DFT results

## monoclinic ordered Cd0.75Zn0.25Te in Cm, no. 8, biaxial ε∥ = -1.5%, (001) plane
r2SCAN results
a: 16.64 Å
cell length b: 4.480 Å
unit cell dimension c: 7.941 Å
volumetric mass density: 5.734 g/cm³
mean nearest-neighbour distance: 2.735 Å
shortest Cd nearest-neighbour distance: 2.796 Å

## defect chalcopyrite CdGa2Te4 in I-4, -1.5% uniaxial strain along [001]
PBE results
a: 6.286 Å
unit cell dimension c: 11.81 Å
volumetric mass density: 5.423 g/cm³
mean nearest-neighbour distance: 2.698 Å
shortest Cd nearest-neighbour distance: 2.868 Å
d_max from Cd to its first coordination shell: 2.868 Å
lab value: unstrained CdGa2Te4 (I-4): density = 5.771 g/cm³ (X-ray diffraction); unstrained CdGa2Te4 (thiogallate, I-4): a = 6.093, c = 11.81 Å

## rock-salt CaS in Fm-3m
PBE results
a: 5.707 Å
volumetric mass density: 2.577 g/cm³
mean nearest-neighbour distance: 2.854 Å
shortest Ca nearest-neighbour distance: 2.854 Å
d_max from Ca to its first coordination shell: 2.854 Å
lab value: a = 5.689 Å (rock salt, 298 K, X-ray diffraction), density = 2.58 g/cm³ (oldhamite, 298 K)

## Li2AgSn in F-43m
PBE results
a: 6.591 Å
volumetric mass density: 5.579 g/cm³
mean nearest-neighbour distance: 2.854 Å
lab value: a = 6.552 Å (Li2EX series)

## monoclinic Si2Sn in C2/m, no. 12, uniaxially strained by +1% along [001]
PBEsol results
a: 17.70 Å
cell length b: 3.987 Å
unit cell dimension c: 8.390 Å
volumetric mass density: 4.032 g/cm³
mean nearest-neighbour distance: 2.443 Å
shortest Sn nearest-neighbour distance: 2.572 Å

## trigonal ordered AlSe0.75S0.25 in P3m1, no. 156, biaxial ε∥ = -1.5%, (0001) plane
PBE+D3(BJ) results
a: 3.630 Å
unit cell dimension c: 16.23 Å
volumetric mass density: 3.378 g/cm³
mean nearest-neighbour distance: 2.404 Å
shortest Se nearest-neighbour distance: 2.426 Å
d_max from Se to its first coordination shell: 2.427 Å

## SrPbSn2O6 in I-42m, -1% uniaxial strain along [001]
PBE results
a: 5.774 Å
unit cell dimension c: 8.295 Å
volumetric mass density: 7.544 g/cm³
mean nearest-neighbour distance: 2.189 Å
shortest O nearest-neighbour distance: 2.074 Å
d_max from O to its first coordination shell: 2.088 Å

## orthorhombic HfN4Ti2Zr in Pmmm, no. 47, biaxial ε∥ = +1.6%, (010) plane
PBE results
a: 3.186 Å
cell length b: 4.402 Å
unit cell dimension c: 6.378 Å
volumetric mass density: 7.824 g/cm³
mean nearest-neighbour distance: 2.202 Å
shortest N nearest-neighbour distance: 2.201 Å

## Pb2HfTiO6 in I4mm, at 5 GPa
r2SCAN results
a: 5.634 Å
unit cell dimension c: 8.132 Å
volumetric mass density: 9.477 g/cm³
mean nearest-neighbour distance: 2.051 Å

## monoclinic AgFe3Ni2Pt6 in C2/m, no. 12, biaxial ε∥ = +1.2%, (010) plane
PBE results
a: 9.440 Å
cell length b: 5.486 Å
unit cell dimension c: 6.738 Å
volumetric mass density: 14.89 g/cm³
mean nearest-neighbour distance: 2.670 Å
shortest Ni nearest-neighbour distance: 2.679 Å

## fcc copper
PBE results
a: 3.641 Å
volumetric mass density: 8.747 g/cm³
mean nearest-neighbour distance: 2.574 Å
minimum distance from Cu to any other atom: 2.574 Å
lab value: a = 3.61 Å (cubic), density = 8940 kg/m³ (annealed)

## monoclinic CdHgS4Zn2 in Cm, no. 8, 3 GPa
r2SCAN results
a: 14.74 Å
cell length b: 3.904 Å
unit cell dimension c: 6.750 Å
volumetric mass density: 5.498 g/cm³
mean nearest-neighbour distance: 2.354 Å
shortest Hg nearest-neighbour distance: 2.475 Å

## monoclinic GePdPt7Si7 in Pm, no. 6, biaxial ε∥ = +1%, (001) plane
PBEsol results
a: 5.656 Å
cell length b: 3.629 Å
unit cell dimension c: 11.82 Å
volumetric mass density: 11.92 g/cm³
mean nearest-neighbour distance: 2.430 Å
shortest Si nearest-neighbour distance: 2.406 Å

## cubic Al3Rh in Pm-3m, no. 221, uniaxially strained by +1% along [111]
PBEsol results
a: 3.856 Å
volumetric mass density: 5.325 g/cm³
mean nearest-neighbour distance: 2.715 Å
shortest Rh nearest-neighbour distance: 2.715 Å
d_max from Rh to its first coordination shell: 2.739 Å
mean transverse strain ε_trans: -0.331 %

## trigonal Pd3P2S8 (palladium thiophosphate) in P-3m1, no. 164, biaxial ε∥ = -1.5%, (0001) plane
PBE+D3(BJ) results
a: 6.688 Å
unit cell dimension c: 7.339 Å
volumetric mass density: 3.725 g/cm³
mean nearest-neighbour distance: 2.111 Å
shortest P nearest-neighbour distance: 1.915 Å
d_max from P to its first coordination shell: 2.124 Å
lab value: unstrained Pd3P2S8 (trigonal, P-3m1): a = 6.836, c = 7.239 Å (single crystal)

## orthorhombic Nb3S8W in Cmmm, no. 65, 6 GPa
r2SCAN results
a: 8.335 Å
cell length b: 8.368 Å
unit cell dimension c: 6.539 Å
volumetric mass density: 5.236 g/cm³
mean nearest-neighbour distance: 2.380 Å
⟨dNN⟩ (S site, 3-fold coordination): 2.404 Å